Calculated properties

r2SCAN+D3(BJ) predicts that a substitutional Br impurity at the Se site in Hf2SeTe3 [P-3m1, No. 164] (1 in 6) has a lattice parameter along the a axis of 7.824 Å, a cell length c of 6.714 Å, a mean dopant–neighbour distance over the 3 closest atoms of 2.868 Å and a ΔV/V (per-atom volumes) of 0.545 %.

GGA-PBEsol gives a substitutional Fe impurity at the Pt site (3-fold site) in Pd4Pt2GeSi2 [P1, No. 1] (1 in 6) a lattice parameter along the a axis of 3.503 Å, a lattice constant b of 6.470 Å, a cell length c of 6.505 Å, a mean dopant–neighbour distance over the 3 closest atoms of 2.584 Å and a ΔV/V (per-atom volumes) of -0.579 %.

GGA-PBEsol gives a substitutional Br impurity at the Te site (site 10 of 10) in Ge2Bi2Te5 [P1, No. 1] (1 in 20) a lattice parameter along the a axis of 7.435 Å, a lattice constant b of 7.458 Å, a cell length c of 11.29 Å, a mean dopant–neighbour distance over the 5 closest atoms of 3.161 Å and a ΔV/V (per-atom volumes) of 0.016 %.

r²SCAN predicts that a substitutional Se impurity at the S site (5-fold site) in TiIn3Y3S8 [R-3m, No. 166] (1 in 16) has a lattice parameter along the a axis of 7.765 Å, a cell length c of 22.26 Å, a mean dopant–neighbour distance over the 5 closest atoms of 2.924 Å and a ΔV/V (per-atom volumes) of 0.589 %.

In the lab, SrAl2O4 (P63) shows a = 8.926, c = 8.498 Å (diffraction). GGA-PBEsol predicts that SrAl2O4 [P63] has a lattice parameter along the a axis of 8.898 Å and a cell length c of 8.371 Å.

r²SCAN predicts that Cu substituting for Mg in MgZrN2 [Pnma] (1 in 8) has a lattice parameter along the a axis of 6.435 Å, a lattice constant b of 4.445 Å, a cell length c of 7.397 Å, a mean dopant–neighbour distance over the 5 closest atoms of 2.200 Å and a ΔV/V (per-atom volumes) of -0.419 %.

r²SCAN predicts that Mo8W3Nb [Cmmm, No. 65] has a lattice parameter along the a axis of 4.480 Å, a lattice constant b of 9.482 Å, a cell length c of 8.973 Å, a crystal density of 12.30 g/cm³, a ⟨dNN⟩ of 2.729 Å and a minimum atomic pair distance r_min of 2.721 Å.

As measured, SbVO4 (P42/mnm) has a density of 5980 kg/m³. GGA-PBEsol gives SbVO4 [P21/c, No. 14] (remark: not the ground state) a lattice parameter along the a axis of 5.540 Å, a lattice constant b of 4.623 Å, a cell length c of 5.580 Å, a crystal density of 5.942 g/cm³, a ⟨dNN⟩ of 1.987 Å and a lattice angle β of the conventional cell of 112.2 deg.

r²SCAN predicts that Zn7CdS6Se2 [P3m1, No. 156] has a lattice parameter along the a axis of 3.893 Å and a cell length c of 25.64 Å.

r²SCAN gives a substitutional Cd impurity at the Mn site in MnCsF4 [P4/n, No. 85] (1 in 4) a lattice parameter along the a axis of 8.022 Å, a cell length c of 6.473 Å, a mean dopant–neighbour distance over the 4 closest atoms of 2.189 Å and a ΔV/V (per-atom volumes) of 3.820 %.

r²SCAN predicts that Nb substituting for Ir (site 2 of 2) in IrSe2 [Pnma] (1 in 16) has a lattice parameter along the a axis of 21.21 Å, a lattice constant b of 3.753 Å, a cell length c of 6.042 Å, a mean dopant–neighbour distance over the 6 closest atoms of 2.552 Å and a ΔV/V (per-atom volumes) of 1.096 %.

r²SCAN predicts that SrPtAuAl5 [Imm2] has a lattice parameter along the a axis of 4.140 Å, a lattice constant b of 7.411 Å, a cell length c of 10.03 Å, a crystal density of 6.631 g/cm³, a ⟨dNN⟩ of 2.590 Å and a minimum atomic pair distance r_min of 2.392 Å.

r²SCAN gives a substitutional Cd impurity at the Sn site (6-fold site) in Sn7Nb10 [P-31m, No. 162] (1 in 14) a lattice parameter along the a axis of 8.203 Å, a cell length c of 5.739 Å, a mean dopant–neighbour distance over the 6 closest atoms of 2.751 Å and a ΔV/V (per-atom volumes) of 0.199 %.

r²SCAN gives Nb2Cs5S4Br9 [Immm, No. 71] a lattice parameter along the a axis of 7.578 Å, a lattice constant b of 11.12 Å and a cell length c of 16.79 Å.

r²SCAN gives AlFe5V4 [P4/mmm, No. 123] (remark: doubtful) a lattice parameter along the a axis of 2.876 Å, a cell length c of 14.49 Å, a crystal density of 7.063 g/cm³, a ⟨dNN⟩ of 2.480 Å and a minimum atomic pair distance r_min of 2.428 Å.

r2SCAN+rVV10 gives a substitutional Ga impurity at the Sn site (site 1 of 2) in Pt2Sn2HfS10 [P3m1, No. 156] (1 in 6) a lattice parameter along the a axis of 3.606 Å, a cell length c of 27.27 Å, a mean dopant–neighbour distance over the 6 closest atoms of 2.471 Å and a ΔV/V (per-atom volumes) of -2.939 %.

As measured, TaAs2 (C2/m) has a = 9.329, b = 3.385, c = 7.753 Å (powder XRD, on the paper's own axes). r²SCAN gives TaAs2 [C2/m] a lattice parameter along the a axis of 9.367 Å, a lattice constant b of 3.422 Å and a cell length c of 7.797 Å.

r²SCAN gives a substitutional Nb impurity at the Ti site (site 4 of 8) in Al2Ti8C3N3 [P3m1, No. 156] (4.17% Nb) a lattice parameter along the a axis of 3.028 Å, a cell length c of 23.53 Å, a mean dopant–neighbour distance over the 3 closest atoms of 2.162 Å and a ΔV/V (per-atom volumes) of 0.326 %.

r²SCAN gives a substitutional Pd impurity at the Ru site in RuO2 [P42/mnm, No. 136] (1 in 8) a lattice parameter along the a axis of 4.493 Å, a cell length c of 3.107 Å, a mean dopant–neighbour distance over the 6 closest atoms of 2.038 Å and a ΔV/V (per-atom volumes) of 0.601 %.

In experiments on TaTl3S4 (I-43m), a = 7.67 Å (diffraction). r²SCAN predicts that TaTl3S4 [I-43m, No. 217] has a lattice parameter along the a axis of 7.746 Å.

r²SCAN predicts that a substitutional Au impurity at the Pt site in Zn3Pt [Pmmn, No. 59] (1 in 8) has a lattice parameter along the a axis of 4.388 Å, a lattice constant b of 5.352 Å, a cell length c of 4.810 Å, a mean dopant–neighbour distance over the 12 closest atoms of 2.737 Å and a ΔV/V (per-atom volumes) of 0.634 %.

r²SCAN gives Ga2Ag2MgSr [P-3m1, No. 164] a lattice parameter along the a axis of 4.505 Å, a cell length c of 7.481 Å, a crystal density of 5.900 g/cm³, a ⟨dNN⟩ of 2.793 Å and a minimum atomic pair distance r_min of 2.615 Å.

r²SCAN gives MnIn2ZnO6 [R3, No. 146] a lattice parameter along the a axis of 5.263 Å and a cell length c of 13.86 Å.

r²SCAN predicts that CoFeSi [P-62m, No. 189] has a lattice parameter along the a axis of 5.918 Å and a cell length c of 3.375 Å.